monoclinic TlHg2LiSe2S2 [C2]
functional: HSE06
remark: doubtful: it includes the strain energy of another functional's geometry
formation energy referenced to the I-42m phases of LiHg2TlS4 and LiHg2TlSe4: 2.597 meV per atom

CoPdPt2Ni4Ge2Si2 [I4mm]
functional: LDA
density of electronic states g(E) within roughly 0.4 eV on either side of the Fermi level: 0.392 states/eV per atom
formation energy referenced to the P4mm phases of PdPtNi2GeSi and CoPtNi2GeSi: -1.843 meV per atom

orthorhombic Au2GeSiS4 [Fmm2]
functional: HSE06
calculated minimum direct band gap: 1.792 eV

cubic GaIrTaLi [F-43m]
functional: LMBJ
harmonic average of the effective mass of holes over crystal directions: 0.320 m₀

orthorhombic WMoV3 [Cmcm]
functional: HSE06
density of electronic states g(E) within roughly 0.4 eV on either side of the Fermi level: 0.834 states/eV per atom
maximum phonon frequency at Γ (simulation cell): 310.9 cm-1
formation energy referenced to the I4/mmm phases of V3W2 and V3Mo2: 3.694 meV per atom

rhombohedral AlNaS2 [R-3m]
functional: PBEsol
lowest optical phonon frequency at Γ (imaginary shown as negative): -103.5 cm-1

trigonal CsSiO6I [P312]
functional: SevenNet-0 (machine-learned potential)
ΔHf: -1.43 eV atom⁻¹

cubic Al4NbTi [F-43m]
functional: PBEsol+SOC
calculated energy gap: 0.00 eV

wurtzite aluminum monophosphide [P63mc], biaxial ε∥ = +0.8%, (0001) plane
functional: r²SCAN
strain energy per atom: 1.662 meV per atom
average of the two in-plane principal stresses (tension taken as positive): 1.615 GPa

delta-Al3Pd2
functional: WC
density of electronic states g(E) within roughly 0.2 eV on either side of the Fermi level: 0.233 states/eV per atom

1T-niobium(IV) telluride [P-3m1]
functional: LDA
density of electronic states g(E) within roughly 0.2 eV on either side of the Fermi level: 0.640 states/eV per atom
⟨vF⟩: 4.641 10⁵ m/s

tetragonal RuCr4 [I4/m]
functional: revTPSS
density of electronic states g(E) within roughly 0.2 eV on either side of the Fermi level: 1.148 states/eV per atom

cubic InVF3 [Pm-3m], biaxial ε∥ = -1%, (111) plane
functional: PBE0
magnetic moment per atom: 0.00 μB per atom

monoclinic MoCrLa2O8 [C2], uniaxial [001] strain of +3%
functional: PBEsol
average volume per atom: 13.4 Å³/atom

KNa2AuS2 [Pnnm]
functional: HSE06
conduction-band effective mass: 0.78 m₀

hexagonal iridium diboride [P63/mmc]
functional: r²SCAN
out-of-plane (c-axis) ρλ product: 5.503 10⁻¹⁶ Ω m²

orthorhombic Al2GaP3 [Imm2], pressure: 8 GPa
functional: LDA
calculated energy gap: 1.28 eV

kotulskite (palladium monotelluride) [P63/mmc], [0001] axis strained by -2.25%, remaining dimensions unchanged
functional: HISS
density of electronic states g(E) within roughly 0.2 eV on either side of the Fermi level: 0.365 states/eV per atom
⟨vF⟩: 7.208 10⁵ m/s
strain energy per atom: 5.796 meV per atom
tension-positive uniaxial stress: -4.047 GPa

trigonal barium silicide [P-3m1], sheared by +5.4% between the [0001] and [1-100] axes
functional: PBEsol
electrical resistivity at 300 K: 28.2 micro-ohm cm

hexagonal moly disilicide
functional: MS0
average volume per atom: 13.3 Å³/atom
lab value: MoSi2 (I4/mmm): volume 13.42 Å³/atom (diffraction)

trigonal Ir2HfSc2 [P-3m1], uniaxial [11-20] strain of +2.25%
functional: PET-MAD-S 1.6 (machine-learned potential)
average volume per atom: 19.9 Å³/atom

PSF3 [Pmn21]
functional: PBEsol+D3
calculated energy gap: 4.15 eV

monoclinic magnesium pyrovanadate [C2/m], biaxial ε∥ = -1.5%, (100) plane
functional: revM11
calculated minimum direct band gap: 9.981 eV

hexagonal PdVSi [P63/mmc]
functional: PBEsol
density of electronic states g(E) within roughly 0.2 eV on either side of the Fermi level: 1.004 states/eV per atom
spin polarization around the Fermi energy: 19.19 %
max. atomic spin moment ms: 0.349 μB